Computed values

Experimentally, LaPO4 (P21/c) has a shear modulus of 51 GPa (polycrystal) and a Young's modulus of 133 GPa (polycrystal). LaPO<sub>4</sub> (I4<sub>1</sub>/a) was studied in SevenNet-l3i5 (machine-learned potential), where its arithmetic mean of the Voigt and Reuss shear moduli equals 39.17 GPa, its Hill Young's modulus E<sub>H</sub> equals 106.9 GPa, its C<sub>11</sub> equals 204.3 GPa, its C<sub>12</sub> equals 106.7 GPa, its C<sub>13</sub> equals 98.23 GPa and its C<sub>33</sub> equals 174.9 GPa.
Within PBEsol, tetragonal SiS<sub>2</sub> is found to have an arithmetic mean of the Voigt and Reuss shear moduli of 19.40 GPa, a Hill Young's modulus E<sub>H</sub> of 46.98 GPa, a C<sub>11</sub> of 54.57 GPa, a C<sub>12</sub> of -3.38 GPa, a C<sub>13</sub> of 26.59 GPa and a C<sub>33</sub> of 48.29 GPa.
Within PET-MAD-S 1.6 (machine-learned potential), Zr<sub>4</sub>AlSiN<sub>2</sub> (P-6m2) is found to have an arithmetic mean of the Voigt and Reuss shear moduli of 92.04 GPa, a Hill Young's modulus E<sub>H</sub> of 226.7 GPa, a C<sub>11</sub> of 245.9 GPa, a C<sub>12</sub> of 82.49 GPa, a C<sub>13</sub> of 95.42 GPa and a C<sub>33</sub> of 227.2 GPa.
Rb<sub>2</sub>K<sub>2</sub>BeP<sub>2</sub> (R-3m) was studied in PET-OMAD-S (machine-learned potential), where its arithmetic mean of the Voigt and Reuss shear moduli equals 5.63 GPa, its Hill Young's modulus E<sub>H</sub> equals 15.19 GPa, its C<sub>11</sub> equals 28.98 GPa, its C<sub>12</sub> equals 11.15 GPa, its C<sub>13</sub> equals 8.20 GPa and its C<sub>33</sub> equals 39.90 GPa.
Na<sub>2</sub>CdThTe<sub>4</sub> (P2/m) was studied in PET-MAD-S 1.6 (machine-learned potential), where its arithmetic mean of the Voigt and Reuss shear moduli equals 13.70 GPa, its Hill Young's modulus E<sub>H</sub> equals 35.52 GPa, its Hill-averaged Poisson ratio equals 0.296, its polycrystalline longitudinal sound velocity equals 2.843 km/s, its speed of sound (shear waves, polycrystal) equals 1.530 km/s and its Debye temperature from elastic wave velocities equals 160.3 K.
Within MACE-MPA-0 (machine-learned potential), VRuRhZn (F-43m) is found to have an arithmetic mean of the Voigt and Reuss shear moduli of 71.65 GPa, a Hill Young's modulus E<sub>H</sub> of 193.9 GPa, a C<sub>11</sub> of 274.4 GPa, a C<sub>12</sub> of 193.2 GPa, a C<sub>44</sub> of 104.8 GPa and a Hill-averaged Poisson ratio of 0.353.
TiMoC (Pmn21) was studied in PET-OMAD-S (machine-learned potential), where its arithmetic mean of the Voigt and Reuss shear moduli equals 108.2 GPa, its Hill Young's modulus E<sub>H</sub> equals 279.3 GPa, its Hill-averaged Poisson ratio equals 0.291, its polycrystalline longitudinal sound velocity equals 7.210 km/s, its speed of sound (shear waves, polycrystal) equals 3.916 km/s and its Debye temperature from elastic wave velocities equals 564.7 K.
CuSbS (Pnma) was studied in PBEsol, where its arithmetic mean of the Voigt and Reuss shear moduli equals 23.50 GPa, its Hill Young's modulus E<sub>H</sub> equals 63.03 GPa, its Hill-averaged Poisson ratio equals 0.341, its polycrystalline longitudinal sound velocity equals 4.202 km/s, its speed of sound (shear waves, polycrystal) equals 2.065 km/s and its Debye temperature from elastic wave velocities equals 247.0 K.
V<sub>2</sub>Cu<sub>2</sub>C (R-3m) was studied in PET-OMat-S (machine-learned potential), where its arithmetic mean of the Voigt and Reuss shear moduli equals 76.81 GPa, its Hill Young's modulus E<sub>H</sub> equals 197.6 GPa, its C<sub>11</sub> equals 270.2 GPa, its C<sub>12</sub> equals 88.11 GPa, its C<sub>13</sub> equals 103.3 GPa and its C<sub>33</sub> equals 258.4 GPa.
Within PET-OMAD-S (machine-learned potential), Lu<sub>3</sub>ScZn<sub>2</sub>In<sub>2</sub> (I4mm) is found to have an arithmetic mean of the Voigt and Reuss shear moduli of 29.03 GPa, a Hill Young's modulus E<sub>H</sub> of 76.54 GPa, a frequency of the highest optical mode at Γ in the computed cell of 184.7 cm⁻¹, a mixing enthalpy with respect to P4/mmm Sc<sub>2</sub>ZnIn and P4/mmm Lu<sub>2</sub>ZnIn of 18.80 meV per atom, a Hill-averaged Poisson ratio of 0.318 and a polycrystalline longitudinal sound velocity of 3.489 km/s.
MgZr<sub>3</sub>N (Pm-3m) was studied in MACE-MPA-0 (machine-learned potential), where its arithmetic mean of the Voigt and Reuss shear moduli equals 63.97 GPa, its Hill Young's modulus E<sub>H</sub> equals 163.6 GPa, its C<sub>11</sub> equals 205.4 GPa, its C<sub>12</sub> equals 81.91 GPa, its C<sub>44</sub> equals 65.50 GPa and its Hill-averaged Poisson ratio equals 0.279.
Within PET-OMat-S+D3(BJ) (machine-learned potential), LuBiO<sub>4</sub> (P2/c) is found to have an arithmetic mean of the Voigt and Reuss shear moduli of 45.88 GPa, a Hill Young's modulus E<sub>H</sub> of 123.3 GPa, a Hill-averaged Poisson ratio of 0.344, a polycrystalline longitudinal sound velocity of 4.441 km/s, a speed of sound (shear waves, polycrystal) of 2.165 km/s and a Debye temperature from elastic wave velocities of 310.7 K.
Within PET-OMAD-S (machine-learned potential), SnHgS<sub>2</sub> (P-3m1) is found to have an arithmetic mean of the Voigt and Reuss shear moduli of 12.61 GPa, a Hill Young's modulus E<sub>H</sub> of 32.48 GPa, a C<sub>11</sub> of 87.55 GPa, a C<sub>12</sub> of 24.77 GPa, a C<sub>13</sub> of 8.13 GPa and a C<sub>33</sub> of 23.58 GPa.
MnPt5Fe2 (I4/mmm) was studied in PET-OMat-S (machine-learned potential) (remark: not the ground state), where its arithmetic mean of the Voigt and Reuss shear moduli equals 79.61 GPa, its Hill Young's modulus E<sub>H</sub> equals 211.4 GPa, its C<sub>11</sub> equals 316.1 GPa, its C<sub>12</sub> equals 106.0 GPa, its C<sub>13</sub> equals 177.0 GPa and its C<sub>33</sub> equals 299.3 GPa.
Sr<sub>2</sub>PtSe (R-3m) was studied in PET-OMat-S+D3(BJ) (machine-learned potential), where its arithmetic mean of the Voigt and Reuss shear moduli equals 24.91 GPa, its Hill Young's modulus E<sub>H</sub> equals 63.04 GPa, its C<sub>11</sub> equals 76.26 GPa, its C<sub>12</sub> equals 24.89 GPa, its C<sub>13</sub> equals 32.42 GPa and its C<sub>33</sub> equals 71.43 GPa.
Within MACE-MPA-0 (machine-learned potential), Sr<sub>2</sub>K<sub>2</sub>NiO<sub>2</sub>S<sub>2</sub> (I4/mmm) is found to have an arithmetic mean of the Voigt and Reuss shear moduli of 12.65 GPa, a Hill Young's modulus E<sub>H</sub> of 33.34 GPa, a C<sub>11</sub> of 58.32 GPa, a C<sub>12</sub> of 35.85 GPa, a C<sub>13</sub> of 7.29 GPa and a C<sub>33</sub> of 60.21 GPa.